At the DD-r²SCANH level, 4H-stannic sulfide (under biaxial strain of +2% in the (0001) plane) shows a computed band gap of 2.1 eV. Experiment gives unstrained SnS2 (4-layer polytype, P63mc) a band gap of 2.22 eV (optical absorption). According to rVV10, hexagonal Se<sub>2</sub>Te<sub>4</sub>W<sub>3</sub> [P-6m2] (uniaxial strain ∥ [0001]: -0.8%) (remark: without LO-TO splitting) has a highest zone-center phonon of 272 cm-1. At the LDA level, tetragonal AuNi<sub>2</sub>Y<sub>3</sub> [P4/mmm] (constrained to the Y<sub>3</sub>Ni<sub>2</sub>Cu lattice) shows a density of states within about 0.2 eV of the Fermi level of 0.729 states/eV per atom. According to optB88-vdW, trigonal ordered PtSe<sub>1.5</sub>Te<sub>0.5</sub> [P3m1] (uniaxial strain ∥ [1-100]: -1%) has a density of states within about 0.2 eV of the Fermi level of 0.288 states/eV per atom, an energy relative to the unstrained cell of 0.717 meV/atom and a uniaxial stress, positive in tension of -1.030 GPa. At the PBEsol level, cubic Au<sub>3</sub>Se<sub>4</sub>V [P-43m] (remark: doubtful) shows a mean electronic relative permittivity of 10.42 and a long-wavelength refractive index (mean over directions) of 3.228. According to rSCAN, tetragonal PbSe<sub>2</sub>Sr [P4/mmm] has a computed band gap of 1.2 eV. According to PBEsol, tetragonal CaIr<sub>2</sub>Zr<sub>2</sub> [I4/mmm] (under biaxial strain of +1.5% in the (001) plane) has a computed band gap of 0.0 eV. At the r2SCAN level, monoclinic Al<sub>2</sub>BN<sub>3</sub> [Cc] (under biaxial strain of +2% in the (100) plane) shows a longest distance from N to its first shell of neighbours of 1.917 Å and a strain normal to the (100) plane of -0.657 %. At the PET-MAD-S 1.6 (machine-learned potential) level, tetragonal AgCdGeNaSe<sub>4</sub> [I-4] (+1% axial strain along [100] at fixed cross-section) (remark: without LO-TO splitting) shows a highest zone-center phonon of 262 cm-1. At the PBEsol level, monoclinic As<sub>3</sub>Ga<sub>3</sub>InN [Pm] (+3.6% axial strain along [001] at fixed cross-section) shows an energy relative to the unstrained cell of 11.13 meV/atom and a uniaxial stress, positive in tension of 4.682 GPa. At the HISS level, cubic Al<sub>2</sub>F<sub>6</sub>MoNa [Fm-3m] (constrained to the NaMoTl<sub>2</sub>F<sub>6</sub> lattice) shows a magnetic moment of 0.3 μB/atom. According to optB88-vdW, trigonal C<sub>4</sub>Hf<sub>2</sub>SnTi [P3m1] has a volume of 15 Å³/atom. At the LDA level, tetragonal Ni<sub>2</sub>Sc<sub>3</sub>Zn [P4/mmm] shows a density of states within about 0.2 eV of the Fermi level of 0.723 states/eV per atom. According to r2SCAN, NbMoSi4 [P4/mmm] has a formation energy of -0.4 eV/atom. According to PET-OMat-S (machine-learned potential), tetragonal NbNi<sub>4</sub>V<sub>3</sub> [I4mm] has a transverse speed of sound in a polycrystal of 2.655 km/s and an elastic Debye temperature of 381.5 K. At the SOGGA level, rhombohedral LiAlO<sub>2</sub> (lithium aluminium oxide) [R-3m] shows a volume of 10 Å³/atom. As measured, LiAlO2 (P41212) has a volume of 10.43 Å³/atom (345 K, diffraction). According to HSE06, tetragonal AlScSi [I4/mmm] (remark: doubtful: it includes the strain energy of another functional's geometry) has a formation energy of -0.6 eV/atom. According to PET-OMAD-S (machine-learned potential), monoclinic As<sub>2</sub>BaMg<sub>2</sub> [C2/m] has a volume of 26 Å³/atom. According to PBEsol, Rb2CaThO4 [P2/m] (+3.6% biaxial strain in the (010) plane) has a static dielectric constant of 19. According to r2SCAN, rhombohedral ordered ScSe<sub>0.5</sub>S<sub>0.5</sub> [R-3m] has a formation energy of -2.0 eV/atom. According to r2SCAN, tetragonal AgInMn<sub>2</sub>Te<sub>4</sub> [I-42m] (under biaxial strain of -0.75% in the (001) plane) has a largest spin moment on one atom of 4.448 μB, an energy relative to the unstrained cell of 0.456 meV/atom and a mean in-plane stress, positive in tension of -0.297 GPa. According to PBEsol, rhombohedral O<sub>9</sub>Sc<sub>4</sub>Sr<sub>3</sub> [R-3m] has an elastic Debye temperature of 516.6 K. According to r2SCAN, lithium niobite (LiNbO<sub>2</sub>) (remark: doubtful: two programs disagree under PBEsol) has a lattice thermal conductivity along the c axis at 300 K of 6.074 W/(m K). At the MS2 level, TiV2TaSi4 [Pmm2] (remark: doubtful: it includes the strain energy of another functional's geometry) shows a formation energy of -0.3 eV/atom.